## D022 TaNi3 (space group I4/mmm)
DFT (r2SCAN) results
atomic volume: 12 Å3/atom
measured: volume = 12.26 Å³/atom (diffraction)